PBE run on Ca₂ZnN₂ in I4/mmm, No. 139, uniaxial strain ε = +1.2% along [110] (remark: without LO-TO splitting) finished: highest phonon wavenumber at q = 0 (without LO–TO splitting) = 659 cm-1
PET-OMat-S (machine-learned potential) run on PdPt in P4/mmm, No. 123, lattice fixed to that of PdNi (remark: without LO-TO splitting) finished: highest phonon wavenumber at q = 0 (without LO–TO splitting) = 295 cm-1
PET-OMat-S (machine-learned potential) run on NiTiF₆ in Fm3̄m, No. 225, lattice fixed to that of NiZrF₆ (remark: without LO-TO splitting) finished: highest phonon wavenumber at q = 0 (without LO–TO splitting) = 571 cm-1
optB88-vdW run on ordered Ga₀.₄Al₀.₆As in R3m, No. 160 (remark: without LO-TO splitting) finished: highest phonon wavenumber at q = 0 (without LO–TO splitting) = 373 cm-1
PBE run on lanthanum platinum bismuthide in F4̄3m, No. 216, lattice fixed to that of LuPtBi (remark: without LO-TO splitting) finished: highest phonon wavenumber at q = 0 (without LO–TO splitting) = 159 cm-1
BLYP run on bismuth arsenide in R3m, No. 160 (remark: doubtful: it relaxed to a cell whose proportions differ from the given one's by over 8%; without LO-TO splitting) finished: highest phonon wavenumber at q = 0 (without LO–TO splitting) = 174 cm-1
PBE run on niobium monophosphide in I4₁md, No. 109, (001) in-plane biaxial strain of -3%, no out-of-plane cell relaxation (remark: without LO-TO splitting) finished: highest phonon wavenumber at q = 0 (without LO–TO splitting) = 407 cm-1 [expt.: unstrained NbP (I41md): highest zone-centre phonon = 391 cm⁻¹ (single crystal, Raman at room temperature)]
PBEsol run on Sb₂SeTe₂, 2D sheet (remark: without LO-TO splitting) finished: highest phonon wavenumber at q = 0 (without LO–TO splitting) = 187 cm-1
PBE+D3(BJ) run on In4TeSeS2 in P3m1 (remark: without LO-TO splitting) finished: highest phonon wavenumber at q = 0 (without LO–TO splitting) = 254 cm-1
PBE run on germanium(II) sulfide, 2D sheet, +0.5% in-plane biaxial strain (remark: doubtful: it relaxed to a cell whose proportions differ from the given one's by over 8%; without LO-TO splitting) finished: highest phonon wavenumber at q = 0 (without LO–TO splitting) = 337 cm-1
vdW-DF-C09 run on barium aluminum tantalate in Fm3̄m, No. 225 (remark: without LO-TO splitting) finished: highest phonon wavenumber at q = 0 (without LO–TO splitting) = 781 cm-1
CHGNet 0.3.0 (machine-learned potential) run on carbon, 2D sheet, uniaxial strain εyy = +1%, y in-plane and ⊥ shortest lattice vector (remark: without LO-TO splitting) finished: highest phonon wavenumber at q = 0 (without LO–TO splitting) = 1179 cm-1
PET-OMAD-S (machine-learned potential) run on GaAl₂Sb₂As in P3m1, No. 156, (101̄0) plane strained biaxially by +1% (remark: without LO-TO splitting) finished: highest phonon wavenumber at q = 0 (without LO–TO splitting) = 338 cm-1
PBE run on Y₄As₂Se₃ in P6̄m2, No. 187 (remark: without LO-TO splitting) finished: highest phonon wavenumber at q = 0 (without LO–TO splitting) = 236 cm-1
PBE run on Li8Te3O in Pm-3m (remark: without LO-TO splitting) finished: highest phonon wavenumber at q = 0 (without LO–TO splitting) = 477 cm-1
PET-OMat-S (machine-learned potential) run on Ti₃Ta₃C₄Si₂ in P3m1, No. 156 (remark: without LO-TO splitting) finished: highest phonon wavenumber at q = 0 (without LO–TO splitting) = 654 cm-1